Experiment gives unstrained NbCuO3 (C2/m) an optical gap of 2.0 eV (at an unstated temperature). When NbCuO3 (space group C2/m) (ε = +4.5% along [100], all other strain components zero) is calculated with hybrid DFT (HSE06), the calculated electronic band gap is 2.3 eV.

We ran HSE06+D3(BJ) on CH2ClI (space group Pna2_1) and found that its calculated electronic band gap is 4.7 eV.

We ran hybrid DFT (HSE06) on C14H18Br2I2N2 (space group P-1) and found that its calculated electronic band gap is 3.6 eV.

When Au2Ag3Pd5Mg2 (space group Cm) (at p = 7.5 GPa) is calculated with HSEsol, the calculated electronic band gap is 0.0 eV.